compound & symmetry & system & expt. & theory & remark & result \\
\hline
Rb3Ho2I9 & P63/m & - & - & HSE06 & 4f levels left out & theoretical energy gap 3.91 eV \\
gallium monoxide (GaO) & Aea2 & - & - & r²SCAN & - & formation enthalpy -1.76 eV/atom \\
TiNa4TeSe3(011) surface & P2_1 & - & - & r²SCAN+rVV10 & - & γ_surf 0.37 J/m² \\
TiGe2O6 & Pbcn & - & - & HSE06 & - & total magnetic moment per atom 0.00 Bohr magnetons per atom \\
CoMn & P4/mmm & - & - & PBEsol & - & calculated density 9.05 g/cc; energy relative to competing phases -42 meV per atom; DOS(EF) 0.59 per eV per atom \\
PtThSi & I4_1md & - & - & r²SCAN & - & formation enthalpy -1.26 eV/atom \\
La2Si & P-62m & - & - & r²SCAN & - & calculated density 5.75 g/cc; energy relative to competing phases 6 meV per atom; E_coh per atom 4.77 eV/atom; DOS(EF) 0.84 per eV per atom \\
ScMgLiTe3 & P-31m & - & - & r²SCAN+rVV10 & - & calculated density 4.96 g/cc; energy relative to competing phases 23 meV per atom; E_coh per atom 3.78 eV/atom \\
Co6TiGe6 & P6/mmm & - & - & r²SCAN & - & calculated density 8.50 g/cc; energy relative to competing phases 78 meV per atom; E_coh per atom 4.46 eV/atom; DOS(EF) 0.43 per eV per atom \\
kesterite-type copper zinc germanium sulfide & - & - & band gap = 2.25 eV (single crystal, spectroscopic ellipsometry at room temperature), band gap = 1.85 eV (kesterite, direct); Cu2ZnGeS4 (orthorhombic wurtz-stannite, Pmn21): density = 4.37 g/cm³ (observed) & HSE06 & - & theoretical direct gap Eg^dir 2.00 eV; theoretical Eg (with SOC) 2.00 eV; calculated density 4.31 g/cc; energy relative to competing phases -19 meV per atom \\
Si3O11P2(0001) surface & P-3c1 & - & - & r²SCAN+rVV10 & - & γ_surf 1.47 J/m² \\
Sn13BiPTe13 & R3 & - & - & HSEsol & - & formation enthalpy -0.24 eV/atom \\
MnBaO2(01-12) surface & P3_121 & - & - & r²SCAN & on (01−12), next to Ba and Mn, at a higher saddle than the lowest, with the bond at 1.92 Å & transition-state energy ETS for dissociative adsorption of H2 (r²SCAN) 0.84 eV \\
Hg2CaTe & P4/mmm & - & - & r²SCAN+rVV10 & - & total magnetic moment per atom 0.00 Bohr magnetons per atom \\
BaSr2BiI3 & P4/mmm & (102) surface & - & r²SCAN & - & γ_surf 0.34 J/m² \\
Be4Sr3BaF16 & P-4 & - & - & r²SCAN & - & volume 12.7 Å³ per atom \\
Sr3CuO6 & P2_1/c & - & - & r²SCAN+U+rVV10 & - & formation enthalpy -2.11 eV/atom \\
IrSr3O6 & Fddd & - & - & r²SCAN+rVV10 & - & calculated density 6.30 g/cc; energy relative to competing phases 50 meV per atom; E_coh per atom 5.37 eV/atom \\
Be2CdMg2Te5 & P2_1 & - & - & r²SCAN+rVV10 & - & modulus of rigidity (G) 20 GPa; Young's modulus 53 GPa \\
ZnHg2MgSe4 & I-42m & - & - & G0W0@r²SCAN (with r²SCAN's spin-orbit coupling added) & - & theoretical smallest direct gap from G0W0 with spin-orbit coupling 1.32 eV; theoretical minimum direct gap minus fundamental gap from G0W0 with spin-orbit coupling 0.00 eV \\
In17GdSiSe8S9 & R3m & - & - & HSE06 & - & theoretical direct gap Eg^dir 1.10 eV \\
Sn4InNb6Hf4C8 & P2/m & - & - & r²SCAN & - & total magnetic moment per atom 0.00 Bohr magnetons per atom \\
Mg3ZnO4 & Cm & Li on Mg's site & - & the study of a defect (r²SCAN, against HSE06's band edges, with one trapped carrier's self-interaction removed) & - & defect formation energy for a midgap Fermi level, minimized over the allowed atomic chemical potentials -0.77 eV \\
cubic sodium molybdate(100) surface & - & on: anion & - & r²SCAN & - & adsorption energy of atomic hydrogen on a surface anion 0.93 eV \\